Simulation summary

crystal, symmetry, system, theory, remark, atomic volume [Å3/atom], expt.
MgCd3Hg2S6, P3m1, -0.8% uniaxial strain along [11-20], PBEsol, -, 24.5, -
AlGa₄N₄P, Cm, -, PBEsol, -, 12.6, -
As₃Cs₂K₂Mg₄Sb, I4mm, -1.5% biaxial strain in the (001) plane, mBEEF, -, 30.8, -
AlCW₂, P6₃/mmc, -0.75% biaxial strain in the (10-10) plane, PET-MAD-S 1.6 (machine-learned potential), -, 13.1, -
YAlB, Cmcm, -, HSE06, -, 17.5, -
CuPt-ordered InGaP2, R3m, -, OFR2, -, 22.7, -
CV2, P-3m1, +1.2% uniaxial strain along [11-20], rVV10, -, 11.0, unstrained CV2 (Pbcn): volume 10.99 Å³/atom (diffraction)
ZrW2Mo2C5, P3m1, -, r2SCAN, -, 10.9, -
H2SeCl, P1, at 4 GPa, rVV10, -, 15.4, -
W8Al3B, P422, -, PET-OMat-S (machine-learned potential), -, 14.8, -
Si3C, P-3m1, +1% uniaxial strain along [11-20], HSE06, -, 14.7, -
PbSi₅Sn₂, Cm, -, HSE06, -, 25.6, -
RbTaN2, R-3m, -, r2SCAN, -, 14.6, -
Li₂NaO₆Ta₃, Cm, -, r2SCAN, -, 10.1, -
Cl₆GeNa₂Sn, R3, -1% uniaxial strain along [1-100], PET-OMat-S (machine-learned potential), -, 31.2, -
Al₃As₂In₄Sb₅, R3m, -, PBEsol, -, 30.3, -
AgCl₆Ta, R-3, +0.75% biaxial strain in the (0001) plane, BEEF-vdW, -, 27.5, -
Ga₂In₃P₅, R3m, -, r2SCAN, -, 23.5, -
InNSc₂Y, P4/mmm, +1.5% uniaxial strain along [110], r2SCAN, -, 19.5, -
Ba₂CrNbO₂S₄, I4/mmm, -, MS1, not the ground state, 19.6, -
RbMgBi, P4/nmm, -, HSE06, -, 36.1, -
C₅Si₃TiW, P3m1, -, PET-OMat-S (machine-learned potential), -, 11.6, -
AgAl₅, C2/m, -, r2SCAN, -, 16.2, -
AuO₂Rh, P6₃/mmc, -, r2SCAN, -, 12.7, -